First-principles data

PBEsol predicts that CdB2HfO6 in R-3, #148 (at a pressure of 1.5 GPa) has a lattice constant a of 4.894 angstrom, a unit cell dimension c of 15.50 angstrom, a crystallographic density D_x of 6.332 g/cm3, a mean nearest-neighbor separation of 1.542 angstrom, a min. O–1NN distance of 1.379 angstrom and a longest O–neighbour distance in the first coordination sphere of 1.379 angstrom.
PBEsol predicts that RuNiCuAl in P4mm, #99 (-2% [001] uniaxial strain) has a lattice constant a of 2.939 angstrom, a unit cell dimension c of 5.553 angstrom, a crystallographic density D_x of 8.666 g/cm3, a mean nearest-neighbor separation of 2.472 angstrom, a min. Ru–1NN distance of 2.537 angstrom and a longest Ru–neighbour distance in the first coordination sphere of 2.939 angstrom.
PBE gives GaAlPSb in Pmm2 a lattice constant a of 4.137 angstrom, a unit cell dimension b of 4.143 angstrom, a unit cell dimension c of 5.880 angstrom, a crystallographic density D_x of 4.110 g/cm3 and a mean nearest-neighbor separation of 2.491 angstrom.
PBE gives Ca2Si3C in R32, #155 (+2.4% [1-100] uniaxial strain) a lattice constant a of 8.484 angstrom, a unit cell dimension c of 10.65 angstrom, a crystallographic density D_x of 2.699 g/cm3, a mean nearest-neighbor separation of 2.306 angstrom, a min. Si–1NN distance of 1.971 angstrom and a longest Si–neighbour distance in the first coordination sphere of 1.979 angstrom.
PBE+U gives MnSbO3F in P2_1/c, #14 a lattice constant a of 4.789 angstrom, a unit cell dimension b of 4.818 angstrom, a unit cell dimension c of 13.66 angstrom and a β (conventional cell) of 94.60 deg.
PBE predicts that CaSrTi2O6 in Pmm2, #25 (biaxial ε_∥ = -1%, (001) plane) has a lattice constant a of 3.840 angstrom, a unit cell dimension b of 7.678 angstrom, a unit cell dimension c of 4.190 angstrom, a crystallographic density D_x of 4.294 g/cm3, a mean nearest-neighbor separation of 1.997 angstrom and a min. O–1NN distance of 1.795 angstrom.
PBEsol gives InGaAs2 in Cm, #8 (+1.6% [010] uniaxial strain) a lattice constant a of 13.75 angstrom, a unit cell dimension b of 4.215 angstrom, a unit cell dimension c of 11.68 angstrom, a crystallographic density D_x of 5.436 g/cm3, a mean nearest-neighbor separation of 2.499 angstrom and a min. As–1NN distance of 2.437 angstrom.
As measured, SrRuO3 (orthorhombic perovskite (GdFeO3 type), Pnma) has a = 5.567, b = 5.53, c = 7.845 Å (300 K, Pbnm setting, x-ray and neutron diffraction, on the paper's own axes). As measured, unstrained SrRuO3 (orthorhombic, Pnma) has a density of 6.484 g/cm³. r2SCAN predicts that SrRuO3 in Pnma, #62 (biaxial ε_∥ = +1.2%, (100) plane) has a lattice constant a of 5.455 angstrom, a unit cell dimension b of 7.945 angstrom, a unit cell dimension c of 5.634 angstrom, a crystallographic density D_x of 6.439 g/cm3, a mean nearest-neighbor separation of 2.090 angstrom and a min. Ru–1NN distance of 1.983 angstrom.
PBE gives Ni3PSn2Cl in R3m, #160 (-2% [11-20] uniaxial strain) a lattice constant a of 5.506 angstrom, a unit cell dimension c of 13.64 angstrom, a crystallographic density D_x of 6.766 g/cm3, a mean nearest-neighbor separation of 2.333 angstrom, a min. Sn–1NN distance of 2.649 angstrom and a longest Sn–neighbour distance in the first coordination sphere of 3.280 angstrom.
PBE predicts that Na2NiF6 in Fm-3m, #225 has a lattice constant a of 7.688 angstrom, a crystallographic density D_x of 3.196 g/cm3 and a mean nearest-neighbor separation of 2.005 angstrom.
PBE predicts that Fe4Co in Fmmm, #69 (-1% [010] uniaxial strain) has a lattice constant a of 2.852 angstrom, a unit cell dimension b of 3.979 angstrom, a unit cell dimension c of 20.14 angstrom, a crystallographic density D_x of 8.202 g/cm3, a mean nearest-neighbor separation of 2.448 angstrom and a min. Co–1NN distance of 2.448 angstrom.
PBE predicts that AuHgPb8 in C222, #21 (biaxial ε_∥ = -1.5%, (010) plane) has a lattice constant a of 7.136 angstrom, a unit cell dimension b of 12.59 angstrom, a unit cell dimension c of 6.859 angstrom, a crystallographic density D_x of 11.08 g/cm3, a mean nearest-neighbor separation of 3.013 angstrom and a min. Hg–1NN distance of 3.087 angstrom.
PBE gives SrNi2AuIn3 in Pmmn, #59 a lattice constant a of 4.153 angstrom, a unit cell dimension b of 8.090 angstrom and a unit cell dimension c of 8.936 angstrom.
rev-vdW-DF2 predicts that Mn2AsP2 in P6_3/mmc, #194 (biaxial ε_∥ = +2.25%, (11-20) plane) has a lattice constant a of 3.015 angstrom, a unit cell dimension c of 17.21 angstrom, a crystallographic density D_x of 6.163 g/cm3, a mean nearest-neighbor separation of 2.304 angstrom, a min. As–1NN distance of 2.479 angstrom and a longest As–neighbour distance in the first coordination sphere of 2.512 angstrom.
Experimentally, unstrained LaAlO3 (E2_1 (perovskite type), Pm-3m) has a = 3.79 Å (listed as cubic, diffraction). Experimentally, unstrained LaAlO3 (pseudocubic perovskite, R-3c) has a density of 6.51 g/cm³ (single crystal, 298 K). PBE predicts that cubic perovskite LaAlO3 (biaxial ε_∥ = -2%, (111) plane) has a lattice constant a of 3.782 angstrom, a crystallographic density D_x of 6.571 g/cm3, a mean nearest-neighbor separation of 2.042 angstrom, a min. La–1NN distance of 2.647 angstrom, a longest La–neighbour distance in the first coordination sphere of 2.701 angstrom and an out-of-plane strain normal to (111) of 1.007 %.
PBEsol gives Sc4InN5 in I4/mmm, #139 (+2% [110] uniaxial strain) a lattice constant a of 3.210 angstrom, a unit cell dimension c of 22.55 angstrom, a crystallographic density D_x of 5.213 g/cm3, a mean nearest-neighbor separation of 2.213 angstrom, a min. Sc–1NN distance of 2.188 angstrom and a longest Sc–neighbour distance in the first coordination sphere of 2.298 angstrom.
PBE predicts that CaCoSb in Pmc2_1, #26 has a lattice constant a of 4.495 angstrom, a unit cell dimension b of 7.440 angstrom and a unit cell dimension c of 7.418 angstrom.
PBEsol gives PtPdNi2Ge4 in Pm, #6 (biaxial ε_∥ = +0.75%, (001) plane) a lattice constant a of 5.561 angstrom, a unit cell dimension b of 3.592 angstrom, a unit cell dimension c of 5.908 angstrom, a crystallographic density D_x of 9.982 g/cm3, a mean nearest-neighbor separation of 2.415 angstrom and a min. Pt–1NN distance of 2.413 angstrom.
In the lab, Fe2C (Pnnm) shows a = 4.318 Å (nanostructure, quoted experiment, on the paper's own axes). In the lab, Fe2C (phase not stated) shows a density of 7.16 g/cm³ (X-ray density). PBEsol gives Fe2C in Pnnm, #58 (spin polarisation off) a lattice constant a of 4.387 angstrom, a unit cell dimension b of 4.286 angstrom, a unit cell dimension c of 2.817 angstrom, a crystallographic density D_x of 7.757 g/cm3 and a mean nearest-neighbor separation of 1.886 angstrom.
PBEsol gives IrRhNiAl3 in P3m1, #156 a lattice constant a of 4.175 angstrom, a unit cell dimension c of 5.123 angstrom, a crystallographic density D_x of 9.337 g/cm3 and a mean nearest-neighbor separation of 2.529 angstrom.
Measurements on unstrained MoP (WC type, hexagonal, P-6m2) find a = 3.23, c = 3.207 Å. Measurements on unstrained MoP (hexagonal, P-6m2) find a density of 7.34 g/cm³ (298 K). PBEsol predicts that MoP in P-6m2, #187 (biaxial ε_∥ = -3%, (0001) plane) has a lattice constant a of 3.113 angstrom, a unit cell dimension c of 3.242 angstrom, a crystallographic density D_x of 7.746 g/cm3, a mean nearest-neighbor separation of 2.420 angstrom, a min. Mo–1NN distance of 2.420 angstrom and a longest Mo–neighbour distance in the first coordination sphere of 2.420 angstrom.
r2SCAN gives ZrMo5N6 in C2/m (-0.8% biaxial strain in the (001) plane) a lattice constant a of 14.87 angstrom, a unit cell dimension b of 2.880 angstrom, a unit cell dimension c of 5.749 angstrom, a crystallographic density D_x of 8.838 g/cm3, a mean nearest-neighbor separation of 2.159 angstrom and a min. N–1NN distance of 2.143 angstrom.
When La2Ag2Ti3O10 (I4/mmm) at ambient pressure is measured, a = 3.825, c = 28.884 Å (diffraction). LDA gives Ruddlesden–Popper La2Ag2Ti3O10 (at a pressure of 2.5 GPa) a lattice constant a of 3.783 angstrom, a unit cell dimension c of 27.58 angstrom, a crystallographic density D_x of 6.707 g/cm3, a mean nearest-neighbor separation of 1.970 angstrom, a min. O–1NN distance of 1.731 angstrom and a longest O–neighbour distance in the first coordination sphere of 1.944 angstrom.
r2SCAN predicts that Zn2SSe in P-4m2, #115 (biaxial ε_∥ = +1.5%, (001) plane) has a lattice constant a of 3.963 angstrom, a unit cell dimension c of 5.430 angstrom, a crystallographic density D_x of 4.708 g/cm3, a mean nearest-neighbor separation of 2.383 angstrom, a min. Se–1NN distance of 2.442 angstrom and a longest Se–neighbour distance in the first coordination sphere of 2.442 angstrom.